HSE gives Cs3Sb2(NO3)3F6 (C2/c) a calculated E$_{g}$ (direct) of 4.70 eV, a calculated fundamental gap including spin–orbit effects of 4.68 eV and a calculated minimum vertical band gap in the presence of SOC of 4.70 eV.
r2SCAN+U shifted to the HSE06 gap predicts that NaZnCrO4 (I-4) has a refractive index perpendicular to the c axis at 589 nm of 1.91 and a n (E ∥ c, λ = 589 nm) of 1.86.
r2SCAN + SOC predicts that C$_{24}$H$_{30}$N$_{4}$NiO$_{2}$ (#2) has a spin-splitting energy ΔE (VB) of 0.00 meV, a k-linear spin-splitting coefficient of the valence band of 0.00 eV Å, a CB spin splitting of 0.00 meV and a spin-splitting parameter α of the conduction band of 0.00 eV Å.
r²SCAN gives Pb2O3 (P21/c) a K$_{0}$ of 78 GPa.
HSE gives BaZnSe2 (Pnma) a calculated E$_{g}$ (direct) of 2.77 eV and a calculated fundamental gap including spin–orbit effects of 2.68 eV.
r²SCAN predicts that CaSn3 (Pm-3m) has a real permittivity ε′ at 633 nm of -33 and an absorptive part ε$_{2}$ of the complex permittivity for 633 nm light of 21.
r2SCAN+rVV10 shifted to the HSE06 gap gives C16H22N2O20P4Zn3 (P-1) a RI at 589 nm (vibration direction 36° from b) of 1.57, a refractive index at 589 nm at 39° to the c axis of 1.74 and a refractive index at 589 nm in a direction 50° from the a axis of 1.79.
r²SCAN predicts that Au2 Er2 Sn1 (#136) has a volume of 22.5 A^3/atom. Measurements on Au2 Er2 Sn1 (P42/mnm) find a volume of 22.39 Å³/atom (diffraction).
r2SCAN+rVV10 gives Ca1 Cl6 La1 Rb1 (#163) a band center ε_3p − E$_{VBM}$ of occupied Cl states of -0.75 eV.
r²SCAN gives Y2NiIr4Ga3 (P-4m2) a local magnetic moment on Ni of 0.57 μB.
r²SCAN gives Sc4AgAl3 (I4/mmm) a reflectance (λ = 450 nm) of 51 %, a reflectance (λ = 550 nm) of 53 %, a reflectance (λ = 633 nm) of 57 % and a reflectance (λ = 650 nm) of 58 %.
r²SCAN gives TlNd(SeO4)2 (C2/m) (remark: 4f levels left out) an energy above the ground-state hull of 1 meV/atom, a calculated density of 4.63 g/cm³ and a formation energy E$_{f}$ calculated with spin–orbit coupling (SOC) of -1.435 eV per atom.
r²SCAN predicts that Co1 La3 Mg1 (#221) has a density of states at the Fermi energy of 1.18 per eV per atom.
r²SCAN gives As1 Dy1 O1 (#44) a formation enthalpy of -2.58 eV per atom.
r²SCAN gives Al1 Cu5 Si2 (#55) a perceptual lightness L* of 86, a CIE a* of 0.00, a yellowness (b*) of 13 and a metric chroma C*$_{ab}$ of 13.
r2SCAN+U gives CsNpGeI6 (C2) an abs(m$_{spin}$) on Np (SOC) of 3.74 μB and a net μ$_{spin}$ (SOC) of 3.89 μB per formula unit.
r²SCAN gives Pd1 Y1 Zn2 (#63) an interband imaginary permittivity ε″ at 0.5 eV of 80, an interband imaginary permittivity ε″ at 0.75 eV of 52, an interband imaginary permittivity ε″ at 1 eV of 42, an interband imaginary permittivity ε″ at 1.25 eV of 28, an interband imaginary permittivity ε″ at 1.5 eV of 20 and an interband imaginary permittivity ε″ at 2 eV of 13.
r²SCAN predicts that Sr2NiSi (Amm2) has a volume of 27.2 A^3/atom.
r²SCAN predicts that Co2 Fe1 Ta1 (#123) has a shear elastic modulus of 91.8 GPa, an E-modulus of 244 GPa, a Poisson's ratio ν of 0.33, a calculated density of 12.1 g/cm³, a bulk modulus of 235 GPa and a universal anisotropy factor A$_{U}$ of 1.0.
r2SCAN shifted to the HSE06 gap predicts that F4 Pd1 Tl2 (#139) has a threshold energy for direct absorption of 1 per micrometer of 3.51 eV, a calculated E$_{onset}$ − E$_{g}$ of 0.19 eV, a threshold energy for direct absorption of 10 per micrometer of 3.54 eV, an absorption coefficient at 589 nm from direct transitions of 0.00 per μm and an ideal solar cell efficiency η (thickness L = 0.5 μm, direct absorption) of 1.1 %.
r²SCAN predicts that Yb4Mn2Sn5 (C2/m) has an avg. Bader vol. (Yb) of 18.3 Å3, an avg. Bader vol. (Mn) of 17.6 Å3 and an avg. Bader vol. (Sn) of 33.9 Å3.
r2SCAN+rVV10 predicts that Mg1 Se4 Tl2 U1 (#10) has a separation of the two highest valence bands in the VBM spin channel of 0.33 eV.
r2SCAN+rVV10 predicts that Bi4 Si1 Y5 (#87) has a K$_{0}$ of 62 GPa.
r2SCAN+U predicts that Ag1 Br6 Pu1 Tl1 (#163) has a formation enthalpy of -1.21 eV per atom.
r2SCAN+rVV10 gives Mg1 Mn1 Te2 (#160) a volume of 32.2 A^3/atom.
r²SCAN predicts that C1 Mo1 Ta1 (#129) has an interband imaginary permittivity ε″ at 0.5 eV of 39, an interband imaginary permittivity ε″ at 0.75 eV of 21, an interband imaginary permittivity ε″ at 1 eV of 25, an interband imaginary permittivity ε″ at 1.25 eV of 22, an interband imaginary permittivity ε″ at 1.5 eV of 22 and an interband imaginary permittivity ε″ at 2 eV of 25.
r²SCAN gives La1 Mg1 Pt2 Sc2 (#164) a Pt 5d orbital occupancy per atom of 9.0 and an occupied Pt 5d band center relative to the Fermi level of -3.55 eV.
r2SCAN+U gives Ba2 O9 P2 V1 (#15) an energy separation between the spin-up and spin-down valence band maxima of 1.33 eV and an opposite-spin CBM relative to the overall CBM of 0.72 eV.
HSE gives C$_{16}$H$_{20}$MnN$_{8}$O$_{6}$ (#2) a calculated E$_{g}$ (direct) of 1.89 eV.
r²SCAN predicts that La5 S8 Y3 (#166) has a V$_{zz}$(Y) of 0.71 ×10²¹ V/m² and a (V$_{xx}$ − V$_{yy}$)/V$_{zz}$ at the Y site of 0.72.
r2SCAN+U predicts that Np1 O6 Sr2 V1 (#14) has a saturation magnetization of 0.34 T.
r²SCAN predicts that Ba6CuAg3 (P21/m) has a total magnetic moment per atom of 0.06 Bohr magnetons per atom.